PET-OMat-S (machine-learned potential) predicts that CrFe3Ir4 intermetallic (I4/mmm) has a V/N of 13 Å3/atom.
DFT (PBEsol) gives CaSn4O9 (calcium tin oxide) (C2) a V/N of 15 Å3/atom.
hybrid DFT (HSE06) predicts that Ni3Ag6In2 intermetallic (C2/m) has a V/N of 16 Å3/atom.
MACE-MPA-0 (machine-learned potential) predicts that VH4O2Cl2 (C2/m) (remark: not the ground state; doubtful: it relaxed to a cell whose proportions differ from the given one's by over 8%) has a V/N of 14 Å3/atom.
EAM (force field) gives Ti3Ni2Al (P4/mmm) a V/N of 15 Å3/atom.
DFT (PBEsol) gives Ba4GeTeIBr (P2/m) a V/N of 40 Å3/atom.
MACE-MPA-0 (machine-learned potential) predicts that ZrCoZn intermetallic (P-62m) has a V/N of 16 Å3/atom.
hybrid DFT (HSE06) gives TlSeO2F (P2_1/m) a V/N of 22 Å3/atom.
MACE-MPA-0 (machine-learned potential) gives NiCu4Ag2Zn intermetallic (P4/mmm) a V/N of 14 Å3/atom.
WC gives Cs2CaZn2S4 (cesium calcium zinc sulfide) (C2/m) a V/N of 26 Å3/atom.
PET-OMat-S (machine-learned potential) predicts that YRu2 (P63/mmc) has a V/N of 18 Å3/atom.
hybrid DFT (HSE06) gives In6PAs5 (R3) a V/N of 28 Å3/atom.
DFT (r2SCAN) gives Cd2Sn2Bi3Sb (cadmium tin bismuth antimonide) (C2) a V/N of 37 Å3/atom.
SG4 gives Ba3Sr3Ir3AlGa2 (Cm) a V/N of 34 Å3/atom.
Measurements on NiFe (P4/mmm) find a volume of 11.49 Å³/atom (diffraction). CHGNet 0.3.0 (machine-learned potential) predicts that NiFe intermetallic (P4/nmm) has a V/N of 11 Å3/atom.
PET-OMat-S (machine-learned potential) predicts that Ti2WGe2 (P4/mbm) has a V/N of 16 Å3/atom.
MACE-MPA-0 (machine-learned potential) gives ScZr3O (scandium zirconium oxide) (Pm-3m) a V/N of 19 Å3/atom.
PET-OMAD-S (machine-learned potential) predicts that Pt7Ag4 (C2/m) has a V/N of 15 Å3/atom.
PET-OMAD-S (machine-learned potential) predicts that YLu2Sc3Pd6 intermetallic (Immm) has a V/N of 19 Å3/atom.
DFT (PBEsol) gives Sc2GeO2 (I4/mmm) a V/N of 16 Å3/atom.
DFT (r2SCAN) predicts that CsRb2Ag3BiSb (R3m) has a V/N of 36 Å3/atom.
When InS (Pnnm) is measured, the volume is 23.29 Å³/atom (diffraction). PET-MAD-S 1.6 (machine-learned potential) predicts that orthorhombic indium monosulfide has a V/N of 25 Å3/atom.
DFT (PBEsol) predicts that Pt4Ag2Se3S3 (P3m1) has a V/N of 19 Å3/atom.
SevenNet-0 (machine-learned potential) predicts that Gd2Pd4SiGe3 (Amm2) has a V/N of 19 Å3/atom.
DFT (r2SCAN) predicts that Cd5HgS3TeSe2 (Cm) has a V/N of 28 Å3/atom.
DFT (PBEsol) gives Pt5Ni (Cmmm) a V/N of 14 Å3/atom.
DFT (r2SCAN) gives NaHClBr (Cm) a V/N of 26 Å3/atom.
DFT (PBEsol) gives Na2MoCl4F2 (C2/m) a V/N of 20 Å3/atom.
rigid-ion Morse (force field) gives Mg2Sn2GeO8 (C2/m) a V/N of 12 Å3/atom.
DFT (r2SCAN) gives Au2In intermetallic (I4/mcm) a V/N of 21 Å3/atom.
MACE-MPA-0 (machine-learned potential) gives Ni3AuBi8 (R-3) a V/N of 25 Å3/atom.
EAM (force field) predicts that Co5Ni4Cu3 intermetallic (Cm) has a V/N of 11 Å3/atom.